Calculated properties

* PrCuGe2 (space group Cmcm), (110) surface: r2SCAN surface energy 1.1 J/m2
* B₄COCl₆ (space group R3m, No. 160): rev-vdW-DF2 calculated band gap 4.0 eV
* YMn₆Sn₆ (space group P6/mmm, No. 191): r2SCAN shear modulus 48 GPa, Young's modulus 113 GPa
* ordered CdSiSb₁.₅P₀.₅ (space group C2, No. 5), (1 1 -1) slab: r2SCAN surface energy 0.5 J/m2
* NH₄MgPO₄·H₂O (space group Pc, No. 7), spin polarization neglected: r2SCAN+U+rVV10 density 2.24 g/cm³; vs observed: (NH4)MgPO4(H2O) (dittmarite, Pmn21): density = 2.19 g/cm³
* zinc-blende BeSe (space group F-43m): HSE06 calculated least direct gap 5.38 eV; vs observed: smallest direct gap = 5.5 eV (zincblende, direct gap at zone centre)
* YMn₂B₆ (space group Immm, No. 71): r2SCAN with spin-orbit coupling, self-consistent self-consistent anisotropy constant K in r2SCAN 0.19 MJ/m³, self-consistent anisotropy energy per magnetic atom in r2SCAN 0.048 meV
* Ba₂P₇I (space group P2₁/m, No. 11): r2SCAN formation energy -0.9 eV/atom
* Y12Cu5Bi (space group Immm): r2SCAN calculated band gap 0.0 eV
* ZrNiAl-type HoPdAl, (20-21) slab: r2SCAN surface energy 1.4 J/m2
* CrRh₆Zn₅ (space group Cmmm, No. 65): r2SCAN volume 13 Å³/atom
* Co₂B (space group I4/mcm, No. 140): r2SCAN magnetisation μ0M in r2SCAN 1.23 T, self-consistent anisotropy field in r2SCAN -4.2 T, self-consistent bound on the energy product in r2SCAN 0 kJ/m³, self-consistent magnetic hardness κ in r2SCAN 0.00
* CeMgPt (space group P-62m, No. 189): r2SCAN+rVV10 volume 22 Å³/atom; vs observed: volume = 22.70 Å³/atom (diffraction)
* HgC4H10S2 (space group C2/c): r2SCAN+D4 density 2.94 g/cm³, energy above competing phases 59 meV/atom
* Ti₃InO (space group Pm-3m, No. 221): r2SCAN (remark: the magnetic order is undecided) net magnetic moment 0.6 μB/atom
* MnCo₄Ge₆ (space group I-42m, No. 121), (0 0 1) slab: r2SCAN surface energy 1.5 J/m2
* CaV₂O₅ (space group Pmmn, No. 59): r2SCAN+U+rVV10 bulk modulus 81 GPa
* Sc3AsTe3 (space group I4132), (100) surface: r2SCAN+rVV10 surface energy 0.6 J/m2
* Yb₂Fe₃O₇ (space group P6₃/mmc, No. 194): r2SCAN net magnetic moment 0.0 μB/atom
* hexagonal MnNiGe (space group P63/mmc): the RPA on formation and cohesion (on r2SCAN's orbitals) (remark: from α-Mn) formation energy by the RPA -0.301 eV per atom
* MnTi₂S₆ (space group P-3m1, No. 164): r2SCAN density 3.18 g/cm³, energy above competing phases 1 meV/atom, cohesive energy 4.63 eV/atom
* Ru3Al2Si (space group Cmmm), (100) surface: r2SCAN work function 4.8 eV
* rutile MgF2 (space group P42/mnm): r2SCAN density 3.18 g/cm³, energy above competing phases -3803 meV/atom, cohesive energy 4.99 eV/atom; vs observed: density = 3.18 g/cm³ (Irtran-1), cohesive energy = 1471 kJ/mol (atomization energy of the solid, per formula unit)
* Rb₂TcCl₆ (space group Fm-3m, No. 225): r2SCAN+rVV10 shear modulus 11 GPa, Young's modulus 27 GPa